DFT results

BaSrZrTiO₆ (No. 47) | MACE-MPA-0 (machine-learned potential) | incompressibility 157 GPa
Ga₅AlSb₆ (No. 6) | SevenNet-0 (machine-learned potential) | incompressibility 43 GPa
In₂PSb (No. 160) | GGA-PBEsol | incompressibility 51 GPa
NaLiSn₄As₄ (No. 10) | PET-MAD-S 1.6 (machine-learned potential) | incompressibility 37 GPa
Si₅C₃ (No. 215) | PET-OMAD-S (machine-learned potential) | incompressibility 159 GPa
ZnCd₃O₄ (No. 215) | GGA-PBE | incompressibility 100 GPa
WHf₂TiO₈ (No. 21) | MACE-MPA-0 (machine-learned potential) | incompressibility 155 GPa
Cd2SeS (P-4m2) | PBE+D3 | incompressibility 55 GPa
Si₆GeC₃Sn₂ (No. 8) | PET-OMat-S (machine-learned potential) | incompressibility 88 GPa
Li6TaNb2O6 (P-31m) | SevenNet-0 (machine-learned potential) | incompressibility 172 GPa
AgCu₂Sn (No. 63) | MACE-MPA-0 (machine-learned potential) | incompressibility 87 GPa
MoCoSi (F-43m) | PET-OMat-S (machine-learned potential) | incompressibility 177 GPa
hexagonal diamond Si | r²SCAN | incompressibility 97 GPa; vs measured: Si (Fd-3m): bulk modulus = 99 GPa (experimental reference value)
Co₃Tc (No. 221) | GGA-PBE | incompressibility 253 GPa
Zn₄SnSiO₈ (No. 216) | rigid-ion Morse (force field) | incompressibility 154 GPa
Ba₄Sc₂TaNbO₁₂ (No. 139) | MACE-MPA-0 (machine-learned potential) | incompressibility 144 GPa
Ru₂PtNi (No. 156) | GGA-PBEsol | incompressibility 294 GPa
Sr2SnSbP2 (P4mm) | GGA-PBE | incompressibility 43 GPa
HfTi₂NiSi₄ (No. 6) | PET-OMat-S (machine-learned potential) | incompressibility 115 GPa
Y2Ga2AlInN6 (P1) | MACE-MPA-0+D3(BJ) (machine-learned potential) | incompressibility 146 GPa
FeNi₃O₄ (No. 221) | PET-OMat-S (machine-learned potential) (remark: not the ground state) | incompressibility 186 GPa
Cd3CoSe4 (Amm2) | PET-OMat-S (machine-learned potential) | incompressibility 46 GPa
Ga2Al3As4Sb (R3m) | MACE-MPA-0 (machine-learned potential) | incompressibility 68 GPa
Zn₃SeTe₂ (No. 156) | Stillinger-Weber (force field) | incompressibility 69 GPa
AsP (No. 160) | LDA | incompressibility 69 GPa
c-BN | GGA-PBEsol | incompressibility 386 GPa; vs measured: bulk modulus = 369 GPa (cubic)
WMoS2Te2 (Cm) | PET-OMat-S+D3(BJ) (machine-learned potential) | incompressibility 49 GPa
LiH (Fm-3m) | r2SCAN+D4 | incompressibility 36 GPa; vs measured: bulk modulus = 33.7 GPa
NaCoF4 (Cmmm) | GGA-PBEsol (remark: doubtful) | incompressibility 54 GPa
Fe₃Ni₃O₈ (No. 166) | CHGNet 0.3.0 (machine-learned potential) | incompressibility 93 GPa
Ga₄B₂Sb₅P (No. 1) | PET-MAD-S 1.6 (machine-learned potential) | incompressibility 67 GPa
Sn₂TeSe (No. 123) | GGA-PBE | incompressibility 45 GPa